Simulation summary

PET-MAD-S 1.6 (machine-learned potential) predicts that GaRu2P (#4) has an energy of formation of -0.49 eV per atom.
PBE predicts that a neutral Cd vacancy defect (Vac_Cd) in rocksalt cadmium oxide (calculated in a cell of 32 atoms) (remark: doubtful) has a density of states within about 0.4 eV of the Fermi level of 0.335 states/eV per atom.
PBEsol gives L10 FeNi(110) surface (thickness t = 5.2 Å) a density of states within about 0.2 eV of the Fermi level of 1.028 states/eV per atom, a spin polarisation near the Fermi level of -57.97 % and a largest spin moment on one atom of 2.923 μB.
PBEsol gives Mn2As (dimanganese arsenide) (#129) a lattice constant a of 3.547 Å and a lattice constant c of 6.246 Å. In experiments on it, a = 3.78, c = 6.25 Å (Cu2Sb type).
PW91 predicts that the (110) facet of TaAs (tantalum arsenide) (#109) (thickness t = 7.3 Å) has a work function of 4.27 eV.
PBE0@PBE predicts that AgLiF2 (#122) has a theoretical band gap of 4.01 eV.
MACE-MPA-0 (machine-learned potential) predicts that monoclinic indium germanate has a volume of 13.5 Å³ per atom. As measured, In2Ge2O7 (C2/m) has a volume of 12.73 Å³/atom (300 K, diffraction).
r2SCAN+D3(BJ) gives a Cl-for-Te substitution (Cl_Te) in ordered PtS0.5SeTe0.5 (#156) (with 25% chlorine) a lattice constant a of 3.740 Å, a lattice constant c of 10.37 Å, a mean distance from the doped site to its 3 nearest neighbours of 2.563 Å and a change in volume per atom of 0.422 %.
PBE predicts that ordered Mg0.5Zn0.5Se (#156) has a lowest optical phonon at the zone centre (negative if imaginary) of 51.75 cm⁻¹ and a mean electronic relative permittivity of 5.867.
PBEsol predicts that GaAl2In3P3As3(010) surface (#8) (thickness t = 12.3 Å) has an electron affinity of 4.15 eV.
PBEsol predicts that a sheet of AlGaTe2 has an electron affinity of 3.61 eV.
r²SCAN predicts that NiCo3GeSi3 (#6) (remark: doubtful: it includes the strain energy of another functional's geometry) has an energy of formation of -0.36 eV per atom.